Relaxed structures from a DFT study of γ-InSe (R3m) with Cl on 6.25% of the Se sites (1.1×10²¹ cm⁻³); bulk layered crystal, periodic array of neutral dopants, site beside 3 In (in its layer's upper half, along z), at the undoped r2SCAN+rVV10 lattice

They can include metastable forms, forms that only their symmetry keeps from distorting, and reference structures, such as a clean host or a free molecule. Many lattices were held, and may come from another functional.

A doped cell (In16Se15Cl), relaxed in r2SCAN+rVV10 on the undoped crystal's lattice:
{"group": "R3m", "cell": {"a": 8.038, "c": 50.504}, "sites": [["Cl", "3a", 0, 0, 0.7459], ["In", "3a", 0, 0, 0.0549], ["In", "3a", 0, 0, 0.4993], ["In", "3a", 0, 0, 0.5545], ["In", "3a", 0, 0, 0.9996], ["In", "9b", 0.0001, 0.5001, 0.4997], ["In", "9b", 0.0006, 0.5003, 0.5549], ["In", "9b", 0.0066, 0.5033, 0.9989], ["In", "9b", 0.0146, 0.5073, 0.0541], ["Se", "3a", 0, 0, 0.1412], ["Se", "3a", 0, 0, 0.2465], ["Se", "3a", 0, 0, 0.642], ["Se", "9b", 0.0004, 0.5002, 0.7472], ["Se", "9b", 0.001, 0.5005, 0.2466], ["Se", "9b", 0.0045, 0.5023, 0.6404], ["Se", "9b", 0.1673, 0.3345, 0.4744]]}
